When cubic SrSnO3 in #221 is calculated with PBEsol, the highest zone-center phonon frequency of the computed cell is 810.9 cm-1.

We ran PBEsol on TaSiC2(11-20) surface in #160 (t_film = 6.4 Å) and found that its ionization potential is 4.31 eV.

We ran MACE-MPA-0 (machine-learned potential) on MgZn2O3 in #156 and found that its mean atomic volume is 12.4 Å3/atom.

We ran r²SCAN+rVV10 on a sheet of 1T-HfSe2 in P-3m1 (1 layer) and found that its ΔH_f is -1.47 eV atom⁻¹.

We ran PBEsol on WMoSi4 in #12 and found that its unit-cell parameter a is 8.444 angstrom, its b is 3.195 angstrom and its length of lattice vector c is 6.390 angstrom.

We ran r²SCAN on the (001) surface of sellaite (MgF2) (t_film = 7.5 Å) and found that its mean nearest-neighbor separation is 1.909 angstrom, its distance between the top and bottom atomic planes of the slab is 6.133 angstrom and its minimum interatomic distance is 1.870 angstrom.

When a neutral Pd-on-Te antisite in Pd2TeSe3 in P21 (24-atom cell, from the pure elements) is calculated with SCAN (remark: doubtful: it includes the strain energy of another functional's geometry), the energy of formation is 2.00 eV.

When HfWNi4 in C2/m is calculated with PBE, the N(E) within ~0.2 eV of E_F is 0.482 states/eV per atom.

Experiment gives Sn (I41/amd) a mean surface energy of 0.673 J/m² (at melting point, in vacuum, zero creep). We ran PBEsol on beta-Sn(001) surface in #141 (t_film = 8.7 Å) and found that its specific surface energy is 0.69 J m⁻².

We ran PBE on Ni3AgAl6 in #164 and found that its theoretical density is 4.978 g/cc, its mean nearest-neighbor separation is 2.493 angstrom, its unit-cell parameter a is 8.264 angstrom, its length of lattice vector c is 5.029 angstrom, its average distance from Ag to its 11 nearest neighbors is 2.666 angstrom and its average distance from Ni to its 11 nearest neighbors is 2.605 angstrom.

When PbSnSSe in R3m is calculated with r²SCAN+rVV10 (remark: doubtful: the gap is so narrow that the bands may be inverted), the conduction-band effective mass is 0.13 m_0.

When Ge3C in #156 is calculated with TPSS, the N(E) within ~0.4 eV of E_F is 0.203 states/eV per atom.

We ran PBE on Pb6S5Se(10-10) surface in #164 (t_film = 3.7 Å) and found that its electron affinity is 3.57 eV.

When PtPdSi2(100) surface in #31 (t_film = 7.1 Å) is calculated with LDA, the E_vac − E_F is 5.03 eV.

Experiment gives SiO2 (amorphous) an electron affinity of 0.9 eV (298 K). When the (110) surface of orthorhombic tridymite (SiO2) in C2221 (4.3 Å film) is calculated with PBEsol, the electron affinity is 2.82 eV.

We ran PBEsol on Mg3F2Br4(100) surface in #139 (t_film = 7.7 Å) and found that its mean nearest-neighbor separation is 2.256 angstrom, its distance between the top and bottom atomic planes of the slab is 7.885 angstrom and its minimum interatomic distance is 1.887 angstrom.

When InAlO3 in R3c is calculated with r²SCAN, the θ_D from elastic constants is 638.7 K.

When the point defect O_i⁰ in rocksalt ScP (32-atom supercell, P-rich conditions) is calculated with PBE (remark: doubtful: it includes the strain energy of another functional's geometry), the energy of formation is -1.14 eV.

We ran LDA on an isolated sheet of NbSeTe in #186 (2 monolayers) (remark: doubtful) and found that its E_vac − E_F is 5.34 eV.

Measurements on TiO2 (P42/mnm) find a smallest direct gap of 3.2 eV (rutile). When rutile (TiO2) is calculated with optB86b-vdW, the theoretical smallest direct gap is 1.818 eV.

We ran revPBE on La2Sb(100) surface in #139 (t_film = 9.3 Å) (remark: doubtful: it includes the strain energy of another functional's geometry) and found that its specific surface energy is 0.80 J m⁻².

We ran PBE on tetragonal HfO2(100) surface (t_film = 9.0 Å) and found that its mean nearest-neighbor separation is 2.056 angstrom, its distance between the top and bottom atomic planes of the slab is 7.332 angstrom and its minimum interatomic distance is 2.002 angstrom.

Experiment gives bulk CuTaS3 (Pnma) a band gap of 1.24 eV (photoluminescence). When CuTaS3(001) surface in #62 (t_film = 17.5 Å) is calculated with PBEsol, the theoretical smallest direct gap is 0.316 eV.

We ran LDA on Co2AsSb(010) surface in #8 (t_film = 5.5 Å) (remark: doubtful: it includes the strain energy of another functional's geometry) and found that its specific surface energy is 1.75 J m⁻².

We ran PBEsol on the point defect N_O (next to 2 Mg and 3 Zn) in MgZnO2 in #38 (-0.5% biaxial strain in the (10-10) plane, 1/16 doping) and found that its unit-cell parameter a is 4.260 angstrom, its b is 3.458 angstrom, its length of lattice vector c is 6.058 angstrom, its mean dopant–neighbour distance over the 5 closest atoms is 2.017 angstrom and its relative change in mean atomic volume is 0.034 %.

As measured, Al (Fm-3m) has a mean surface energy of 1.1 J/m² (300 K, approximate). When hexagonal close-packed Al(11-20) surface (t_film = 11.4 Å) is calculated with PBEsol, the specific surface energy is 1.13 J m⁻².

Experimentally, Cs6OCl4 (R-3c) has a = 13.247, c = 16.58 Å (diffraction). We ran PBEsol on Cs6OCl4 in #167 and found that its unit-cell parameter a is 13.13 angstrom, its length of lattice vector c is 16.52 angstrom, its theoretical density is 3.861 g/cc, its mean nearest-neighbor separation is 3.052 angstrom and its average distance from Cl to its 6 nearest neighbors is 3.496 angstrom.

We ran r²SCAN+rVV10 on HfZr3N4 in #69 and found that its N(E) within ~0.4 eV of E_F is 0.298 states/eV per atom.

When Hg2Zn8SeS5Te4 in R3m is calculated with PBEsol, the theoretical bandgap energy is 0.00 eV.

When an isolated sheet of ReAg2Cl6 in #148 (2 monolayers) is calculated with rev-vdW-DF2, the theoretical bandgap energy is 0.65 eV.

We ran HSE06@PBE on Al6As2PSb3 in #157 and found that its theoretical largest gap near E_F is 1.050 eV and its theoretical electronic gap between occupied and empty levels is 1.050 eV.

We ran PBEsol on In3AlGa2Sb6 in #5 and found that its theoretical density is 5.425 g/cc, its mean nearest-neighbor separation is 2.707 angstrom, its unit-cell parameter a is 14.19 angstrom, its b is 6.304 angstrom, its length of lattice vector c is 8.970 angstrom and its lattice parameter β (conventional cell) is 108.7 degrees.